DFT results

* 1:2 ordered perovskite barium magnesium tantalum oxide, O monovacancy (V$_\text{O}$), Wyck. 6i, x/a = 0.17, y/b = 0.83, z/c = 0.68: HSE (remark: further charges may be stable) ε(2+/+) − E$_{v}$ 3.44 eV, E$_{c}$ − ε(2+/+) 1.42 eV, ε(+/0) − E$_{v}$ 4.18 eV, E$_{c}$ − ε(+/0) 0.68 eV
* tetragonal Li3 Na1 O4 Si1 (I4$_{1}$/a, No. 88), Si-on-Li antisite (Si$_\text{Li}$), 16f (0.03, 0.09, 0.56): r²SCAN with HSE06 band edges (remark: further charges may be stable) emission FWHM at 300 K for hole capture in charge state +1 0.92 eV
* tetragonal Cd4 Mg1 Te5 (I-4m2, No. 119), Fe replacing Mg (Fe$_\text{Mg}$): r²SCAN+rVV10 with HSE06 band edges PL FWHM (300 K, electron capture, initial charge +1) 0.21 eV
* CdSn$_{0.25}$Ge$_{0.75}$As$_{2}$ (I-42d, No. 122), random solid solution: r²SCAN+rVV10 cell volume per atom 25.7 Å^3/atom
* zinc-blende SiGe (F-43m), vacancy of Ge next to a vacancy of Ge, an ordered alloy: HSE (remark: v_Ge–v_Ge(-2) can rearrange into a lower defect; a lower state of v_Ge–v_Ge(-2) may be missing) total magnetization for charge state q = -2 0 μ_B
* ScTiSbO6 (P-31c), Sc vacancy: r²SCAN with HSE06 band edges (remark: further charges may be stable) ε(3+/2+) − E$_{v}$ 0.61 eV, E$_{c}$ − ε(3+/2+) 3.82 eV, ε(2+/+) − E$_{v}$ 1.03 eV, E$_{c}$ − ε(2+/+) 3.41 eV, ε(+/3-) − E$_{v}$ 1.24 eV, E$_{c}$ − ε(+/3-) 3.20 eV
* anti-Ruddlesden-Popper Na$_{4}$OI$_{2}$, (210) face, outermost layer Na$_{4}$OI$_{2}$, subsurface Na$_{4}$OI$_{2}$: r²SCAN E − E$_{VBM}$ of occupied surface states 0.65 eV, offset of the empty surface band minimum below the bulk CBM 0.27 eV, mean in-plane tensile surface stress 0.1 N/m
* tetragonal As1 Si1 Ta1 (P4/nmm, No. 129), (100) face, outermost layer a half-occupied layer of As1 Si1 Ta1, subsurface As1 Si1 Ta1: r²SCAN electron work function 4.69 eV
* defect chalcopyrite ZnGa2S4 (I-4), interstitial Ga: r²SCAN with HSE06 band edges number of unpaired electrons (q = +3) 0.00, number of unpaired electrons (q = +1) 0.00, number of unpaired electrons (q = 0) 1, number of unpaired electrons (q = -1) 0.00
* tetragonal CaWO$_{4}$ (calcium wolframate) (I4$_{1}$/a, No. 88), interstitial W (W$_\text{i}$): r²SCAN with HSE06 band edges (remark: further charges may be stable) ε(4+/3+) − E$_{v}$ 2.10 eV, E$_{c}$ − ε(4+/3+) 3.59 eV, ε(3+/2+) − E$_{v}$ 2.32 eV, E$_{c}$ − ε(3+/2+) 3.37 eV, ε(2+/+) − E$_{v}$ 3.44 eV, E$_{c}$ − ε(2+/+) 2.24 eV
* rhombohedral Al1 As2 In1 (R3m, No. 160), H interstitial (H$_\text{i}$): r²SCAN+rVV10 with HSE06 band edges ε(+/-) − E$_{v}$ 0.53 eV, E$_{c}$ − ε(+/-) 0.85 eV
* monoclinic Al2 Cs3 Sb3 (P2$_{1}$/m, No. 11), Al-on-Sb antisite (Al$_\text{Sb}$), 2e Wyckoff site, (x, y, z) = (0.32, 0.25, 0.46): r²SCAN+rVV10 with HSE06 band edges number of unpaired electrons (q = +2) 0.00, number of unpaired electrons (q = +1) 1, number of unpaired electrons (q = 0) 0.00, number of unpaired electrons (q = -1) 1
* orthorhombic RhPO$_{4}$ (rhodium orthophosphate) (Imma, No. 74), neutral Rh monovacancy (V$_\text{Rh}$), 8g (0.25, 0.13, 0.25), rhodium-rich growth: r²SCAN E$_{f}$ 4.27 eV
* rhombohedral B$_{6}$As (boron subarsenide) (R-3m, No. 166), (01-12) face, outermost layer 3 B, subsurface As, from the bulk band edges: HSE ionisation energy 6.45 eV
* D022 TaPd$_{3}$ (I4/mmm, No. 139), (112) face, outermost layer TaPd$_{3}$, subsurface TaPd$_{3}$: r²SCAN surface energy per unit area 2.02 J m-2
* monoclinic SrTiO$_{3}$ (strontium titanium trioxide) (P2$_{1}$/m, No. 11), (001) face, outermost layer O, subsurface Sr, from the bulk band edges: HSE ionisation energy 6.83 eV; vs experiment: SrTiO3 (cubic perovskite, Pm-3m): ionisation energy 7.5 eV ((001) face, photoelectron spectroscopy)
* PdSeO4 (C2/c), (11-1) surface, ending in SeO2 over O, from the bulk band edges: r²SCAN electron affinity (EA) 5.48 eV
* Hf3B4 (Immm), (101) surface, ending in half a plane of B over Hf: r²SCAN electron work function 3.95 eV
* orthorhombic In3 Mg2 Sn3 (Pmmm, No. 47), (001) face, outermost layer 2 Sn, subsurface MgIn: r²SCAN electron work function 4.36 eV
* Cs2CoF6 (Fm-3m), (331) surface, ending in 2 F over Cs: r²SCAN+U calculated surface gap 1.92 eV
* rhombohedral In3 Sc3 Se8 Zr1 (R-3m, No. 166), Ni replacing Zr (Ni$_\text{Zr}$), in the growth limit that most favours this defect: r²SCAN+rVV10 with HSE06 band edges (remark: further charges may be stable) formation energy in the -2 charge state with the Fermi level at the valence band maximum 2.16 eV, formation energy in the -3 charge state with the Fermi level at the valence band maximum 2.71 eV, formation energy in the -4 charge state with the Fermi level at the valence band maximum 3.33 eV
* ferroelectric lithium metaniobate, C replacing O (C$_\text{O}$): r²SCAN with HSE06 band edges (remark: further charges may be stable) ε(4+/2-) − E$_{v}$ 3.39 eV, E$_{c}$ − ε(4+/2-) 1.64 eV
* alpha-quartz silicon(IV) oxide, O–Hf complex (O$_\text{i}$–Hf$_\text{Si}$): PBE0 (remark: Hf_Si–O_i(+1) is lower with its parts further apart) E$_{b}$ for (Hf$_\text{Si}$–O$_\text{i}$)$^{+}$ from Hf$_\text{Si}^{0}$ + O$_\text{i}^{+}$ (positive = bound) 0.64 eV
* (In$_{0.104}$Ga$_{0.896}$)$_{2}$O$_{3}$ (R-3c, No. 167), random solid solution: HSE calculated energy gap including spin-orbit interaction 4.23 eV, calculated direct band gap 4.55 eV, calculated bandgap bowing coefficient b 2.06 eV
* orthorhombic Be2 N3 P1 (Cmc2$_{1}$, No. 36), Cu replacing Be (Cu$_\text{Be}$): HSE ε(+/0) − E$_{v}$ 0.71 eV, E$_{c}$ − ε(+/0) 5.62 eV, ε(0/-) − E$_{v}$ 2.79 eV, E$_{c}$ − ε(0/-) 3.54 eV
* cubic Si(CN$_{2}$)$_{2}$ (silicon dicarbodiimide) (Pn-3m, No. 224), B replacing Si (B$_\text{Si}$): r²SCAN with HSE06 band edges (remark: further charges may be stable; The perfect crystal gains by a distortion that a defect or a carrier set off in another calculation, so it is probably unstable at 0 K, and these numbers are for the undistorted form) ε(0/-) − E$_{v}$ 1.57 eV, E$_{c}$ − ε(0/-) 4.00 eV
* cubic Nb3 Te1 (Pm-3n, No. 223), (100) face, outermost layer Nb, subsurface Nb$_{2}$Te and, on the other side, outermost layer Nb$_{2}$Te, subsurface Nb: r²SCAN averaged surface energy E$_{surf}$ 1.96 J m-2, mean direction-averaged surface stress (tensile positive) 1.7 N/m
* orthorhombic Co1 O4 Pd1 Zn1 (Imma, No. 74), (110) face, outermost layer Zn, subsurface CoPdO$_{4}$, from the bulk band edges: HSE ionisation energy 5.67 eV
* triclinic C$_{20}$H$_{28}$N$_{8}$Na$_{2}$NiO$_{6}$ (P-1, No. 2): r²SCAN+rVV10 monolayer total magnetic moment 2 μB per formula unit, layer thickness z$_{max}$ − z$_{min}$ from atomic coordinates 9.14 Å, d$_{interlayer}$ (bulk) 7.53 Å, shortest interatomic distance between layers 2.23 Å
* orthorhombic Ag1 Cr1 F7 (Pnma, No. 62), (001) face, outermost layer 2 F (out of CrF$_{2}$), subsurface F, Cr (out of CrF$_{2}$), F, 2 F, F, Ag, Ag, F, 2 F, F, CrF$_{2}$, F, F and CrF$_{2}$: r²SCAN shift of the outer F atoms toward the vacuum, relative to the slab midplane -0.18 Å
* monoclinic Ba3 P3 Sn1 (P2$_{1}$/c, No. 14), S replacing P (S$_\text{P}$), 4e Wyckoff site, (x, y, z) = (0.26, 0.7, 0.87): HSE ε(+/-) − E$_{v}$ 0.94 eV, E$_{c}$ − ε(+/-) 0.44 eV
* wolframite-type scandium orthoniobate (P2/c, No. 13), Cr replacing Sc (Cr$_\text{Sc}$): r²SCAN with HSE06 band edges ZPL energy for electron capture by the +1 charge state 3.21 eV, Franck-Condon shift d$_{FC}$ for capture of an electron by a center of charge +1 1.00 eV, avg. phonon energy (e⁻ capture at q = +1) 74 meV, lower bound on the Huang–Rhys factor S for electron capture in charge state +1 13.5, classical barrier for electron capture by multiphonon emission at a center of charge +1 1.24 eV, vertical emission energy for radiative electron capture by the +1 state 2.22 eV